Computed values

1. Ti-Ag compound TiAg (#221): DFT (r2SCAN) ΔH_f 0.10 eV per atom; vs experiment: TiAg (P4/nmm): formation enthalpy = -3.199 kJ/mol, or -0.01658 eV/atom (powder, direct synthesis calorimetry)
2. PbSnSSe (R3m), +1.6% biaxial strain in the (0001) plane: LAK (remark: doubtful: it relaxed to a cell whose proportions differ from the given one's by over 8%) calculated VBM–CBM gap 1.17 eV
3. 1T-hafnium disulfide, (0001) plane strained biaxially by +3%: PBE+D3(BJ) static dielectric constant κ 31.3; vs experiment: unstrained HfS2 (P-3m1): static permittivity = 23.1 (in the basal plane, infrared reflectivity)
4. cristobalite-type boron arsenate, +3% biaxial (001) strain at constant perpendicular cell length: HSE06@PBE calculated VBM–CBM gap 6.24 eV
5. SnSSe, free-standing 2D crystal, biaxially strained in plane by +3%: HSE06@PBE (remark: doubtful) ionization potential (IP) 6.84 eV
6. titanium chromium nitride (TiCrN2) (#123), (110) plane strained biaxially by +2.4%: MACE-MPA-0 (machine-learned potential) atomic volume 9.1 Å³ per atom
7. 3C-SiC (F-43m): GW (G0W0 from PBE) calculated lowest direct bandgap 5.619 eV; vs experiment: smallest direct gap = 6.0 eV (3C, 298 K)
8. Ta3Si3C4Ge2 (#156), pressurized to 20 GPa: RPBE electronic DOS in a window of about ±0.4 eV centered on the Fermi energy 0.366 states/eV per atom
9. Cd-Ga compound CdGa5 (#187): PET-MAD-S 1.6 (machine-learned potential) atomic volume 18.7 Å³ per atom
10. K3Cl2Br (#71): PBE0 calculated lowest direct bandgap 6.580 eV
11. cobalt nickel silicide (CoNi3Si8) (#47), (001) plane strained biaxially by -1%: PET-MAD-S 1.6 (machine-learned potential) (remark: without LO-TO splitting) highest-frequency Γ mode without LO–TO splitting 443 cm⁻¹
12. Ga3AlAs3Sb (#25): r2SCAN+D3(BJ) CBM effective mass 0.15 m₀